Computed values

1. CdZn3Se4 (P-43m), interstitial Pd: DFT (r2SCAN) E_bind (single Pd interstitial) -1.35 eV, V(host + one Pd atom) − V(host) 9.6 Å^3, change in total magnetization of the cell upon insertion of one Pd atom 0.00 μB
2. Ag17 Cu23 (P1), oxygen in an interstitial position (O_{i}): DFT (r2SCAN) E_bind (single O interstitial) 0.94 eV, V(host + one O atom) − V(host) 10.4 Å^3, change in total magnetization of the cell upon insertion of one O atom 0.00 μB
3. wurtzite-stannite Cu2CdGeS4 (Pmn21): an optimally tuned hybrid (PBE-based) tuned short-range Hartree–Fock exchange fraction 25.2 %, spatial spread of the Wannier orbital on which the hybrid functional is tuned 4.10 Å²
4. Ti6CN (P-31c), (11-22) surface: DFT (r2SCAN) γ_surf 2.26 J/m^2
5. In5 Y3 (Cmcm): r2SCAN+rVV10 elongation of the Wulff shape 1.01, degree of flatness of the equilibrium particle shape 1.08, Wulff-averaged surface energy 1.134 J/m^2, E_f of a 5 nm nanoparticle -0.409 eV per atom, Wulff shape sphericity Ψ 0.96
6. Ca7 O32 Pd1 Sn16 (Cm): DFT (r2SCAN) bulk modulus 76 GPa
7. BaNd2CuO5 (P4/mbm): DFT (r2SCAN) cell volume per atom 14.6 Å³/atom; vs experimental value: volume 14.49 Å³/atom (diffraction)
8. Bi16 Gd15 In1 O48 (R3): DFT (r2SCAN) bulk modulus 77 GPa
9. Al1 N4 Zr3 (Pm-3m): r2SCAN+rVV10 cell volume per atom 11.5 Å³/atom
10. C4 Na2 O8 Pb1 (C2/c): hybrid DFT (HSE06) calculated E_gap 4.57 eV
11. ZnSnAsP (I212121), interstitial Mg: the study of a defect (r2SCAN, against HSE06's band edges) defect formation energy E_f (EF at midgap, most favorable chemical potentials) 1.80 eV, interstitial E_f at EF = Eg/2 (elemental chemical potential) 0.71 eV
12. Ga3 K1 (I-4m2): hybrid DFT (HSE06) calculated E_gap 0.55 eV
13. As4 Be1 Cd1 Si2(102) (I-4): DFT (r2SCAN) γ_surf 0.76 J/m^2
14. Ni1 Sr1 Y1 (Cmcm): DFT (r2SCAN) heat of formation -0.17 eV per atom
15. Fe1 Ge1 Nb1 (P-62m): DFT (r2SCAN) lowest formation energy of an AB + BA antisite defect pair 1.46 eV
16. Br2 Cl4 K2 Te1 (I4/m): hybrid DFT (HSE06) calculated E_gap 2.96 eV